Simulation summary

[MACE-MPA-0 (machine-learned potential)] CuTlO2 (P-4m2): elastic constant C44 = 25.22 GPa, Poisson's ratio (Hill average) = 0.399
[GGA-PBEsol] 4H-zinc sulphide, -0.5% biaxial strain in the (11-20) plane: volume = 19.1 Å³/atom [experimental value: unstrained ZnS (4-layer polytype, P63mc): volume = 19.81 Å³/atom (diffraction)]
[SCAN] CsRbNa2Cd2O4 (C2), +2.4% biaxial strain in the (001) plane: calculated smallest direct gap = 1.684 eV
[MVS] FeCo2Ga3 (P4/mmm), +3% biaxial strain in the (001) plane, other dimensions held (remark: doubtful: the cells may be in different spin or electronic states, so their differences needn't come from the stated change): density of states within about 0.2 eV of the Fermi level = 0.837 states/eV per atom, spin polarisation near the Fermi level = -42.97 %, largest spin moment on one atom = 2.420 μB
[GGA-PBEsol] Ag2Al2S2TeSe (P1), P1 order with 58% unlike pairs: formation energy = -0.51 eV/atom
[HSE] HfMo6P4 (P-6m2): volume = 14.5 Å³/atom
[PET-OMat-S (machine-learned potential)] Cu2HfTe3 (Imm2): lowest optical phonon at the zone centre (negative if imaginary) = 27.36 cm⁻¹
[PBEsol+DMFT] PdCo4 (I4/m): largest lasting moment of a d shell in the paramagnet = 0.962 μB, largest instantaneous moment of a d shell = 1.676 μB, mass enhancement of the quasiparticles = 2.558
[r²SCAN] paraelectric lithium tantalate: formation energy = -2.93 eV/atom [experimental value: LiTaO3 (hexagonal, R3c): formation enthalpy = -1419.2 kJ/mol (298 K)]
[rev-vdW-DF2] ZrSnS2Se2 (P3m1), +1.2% biaxial strain in the (0001) plane: hole mass (harmonic mean over directions) = 0.604 m_e, energy relative to the unstrained cell = 2.803 meV/atom, mean in-plane stress, positive in tension = 1.577 GPa
[CAM-B3LYP] Mg2AgGaTe3Se (P1): calculated band gap = 4.40 eV
[GGA-PBEsol] As2S2Se (Pnnm): density = 4.450 g/cm³, mean distance to the nearest neighbour = 2.411 Å, lattice constant a = 5.144 Å, lattice constant b = 11.53 Å, lattice constant c = 3.685 Å, mean distance from the As site to its 6 nearest neighbours = 2.599 Å